According to r²SCAN, Al3As2Sb in Imm2 (+4.5% biaxial strain parallel to (010)) has a longest Sb–X distance (X = first-shell neighbor) of 2.708 Å and an out-of-plane strain ε⊥ for the (010) orientation of -2.096 %.
According to PBEsol, ZnK2O2 in I4/mmm has a Voigt–Reuss–Hill shear modulus of 15.56 GPa, a Young's modulus (Voigt–Reuss–Hill average) of 40.56 GPa, a C11 of 47.25 GPa, a C12 of 19.87 GPa and a C13 of 23.57 GPa.
At the r²SCAN+D3(BJ) level, ZnCdMg2O4 in I-42m (+1.6% biaxial strain parallel to (001)) shows an elastic strain energy of 1.451 meV per atom and an average in-plane stress (tensile positive) of 1.107 GPa.
According to r²SCAN, Ti2SiC in P4/mmm (remark: doubtful) has a lowest optical phonon frequency at Γ (imaginary shown as negative) of -73.13 1/cm.
According to r²SCAN, Ti3Te2Se in R32 (at the lattice parameters of Zr3Te2Se) has a mean NN distance of 2.850 Å and a mean distance between the titanium site and the 6 closest atoms of 2.874 Å.
At the HSE06 level, GaSc2BP4 in Pm shows a N(E) within ~0.2 eV of EF of 0.095 states/eV per atom.
At the r²SCAN level, Ga4PAsSb2 in Pmm2 shows a CBM effective mass of 0.04 m0.
According to PBEsol, Al5Cu in P4/mmm has a computed bandgap of 0.00 eV.
At the SevenNet-0 (machine-learned potential) level, CoHf2P in Amm2 shows a Voigt–Reuss–Hill shear modulus of 34.28 GPa, a Young's modulus (Voigt–Reuss–Hill average) of 95.84 GPa, a VRH Poisson's ratio of 0.398, a longitudinal wave velocity of the polycrystalline aggregate of 4.205 km/s, a transverse elastic wave velocity in the polycrystal of 1.731 km/s and a ΘD (elastic) of 230.4 K.
According to r²SCAN+SOC, Hg3Cu in I4/mmm has a computed bandgap of 0.00 eV.
According to PBEsol, Al2Hf3B4 in R32 has a bulk modulus of 183 GPa.
According to r²SCAN, Cu2Pd3Ge in Cmmm (uniaxial strain ε = -2% along [010]) has a longest Ge–X distance (X = first-shell neighbor) of 2.849 Å and an average Poisson strain of 0.819 %.
According to mBJ, SnSSe in I41md (uniaxial strain ε = +0.5% along [110]) has a computed bandgap of 1.37 eV. In experiments on SnSSe (alloy, P-3m1), the band gap is 1.59 eV (nanostructure, diffuse reflectance).
At the HSE06+D3 level, SbF3 in Ama2 (at p = 2 GPa) shows a lowest optical phonon frequency at Γ (imaginary shown as negative) of 73.97 1/cm.
At the PBEsol level, CdBaF4 in Cmc21 shows a lowest optical phonon frequency at Γ (imaginary shown as negative) of 58.26 1/cm, an average high-frequency dielectric constant of 2.541 and a mean long-wavelength refractive index of 1.594.
According to PBEsol, NiCo3Te4O4 in I4mm has a computed bandgap of 0.00 eV.
At the r²SCAN level, AgCuSc2Se4 in Cm (remark: doubtful) shows a CBM effective mass of 0.89 m0.
At the LDA level, NiAsS4 in C2/m shows a lowest optical phonon frequency at Γ (imaginary shown as negative) of 134.3 1/cm.
At the OFR2 level, PtPdNb6 in Pm-3 shows an average volume per atom of 17.0 Å3/atom.
According to PBEsol, NiMgO2 in Pmmm (uniaxial strain ε = -4.5% along [001]) has a highest zone-center phonon frequency of the computed cell of 657.9 1/cm, a maximum local spin moment of 1.258 μB, an elastic strain energy of 21.43 meV per atom and an axial stress under uniaxial loading (tensile positive) of -18.17 GPa.
At the r²SCAN level, Ga2Zn3Se6 in R3 (uniaxial strain ε = +1% along [0001]) shows an elastic strain energy of 0.727 meV per atom and an axial stress under uniaxial loading (tensile positive) of 0.971 GPa.
According to GW (G0W0 from r²SCAN), MnCaBr5Cl in P1 has a computed bandgap of 2.28 eV.
According to HISS, IrTi6Sb in Pm-3 has an average volume per atom of 16.3 Å3/atom.
According to PBEsol, Ru2ZrLu in Fm-3m has a computed bandgap of 0.00 eV.
At the r²SCAN level, SrZn2Ga3 in P6/mmm shows a heat of formation of -0.27 eV per atom.
According to SG4, Cu3Ag2 in C2/m (at the lattice parameters of Pd2Cu3) has a N(E) within ~0.2 eV of EF of 0.278 states/eV per atom.
According to HSE12s, Ti2ZrSe6 in P-3m1 (remark: doubtful) has a computed min. direct gap of 0.869 eV.
At the r²SCAN level, PbSn7 in P-43m shows an average volume per atom of 36.2 Å3/atom.
At the PBEsol level, CaCo2Si2 in I4/mmm (+2.4% biaxial strain in the (001) plane, other dimensions held) shows a N(E) within ~0.2 eV of EF of 0.517 states/eV per atom, an elastic strain energy of 16.33 meV per atom and an average in-plane stress (tensile positive) of 6.948 GPa.
According to r²SCAN, TiGeO4 in P21212 has an average volume per atom of 9.7 Å3/atom.
At the r²SCAN+SOC level, AuNbHf2 in P4/mmm shows an average volume per atom of 19.4 Å3/atom.
At the DD-r²SCANH level, Pt2ZnBaO6 in Amm2 shows a computed bandgap of 2.37 eV.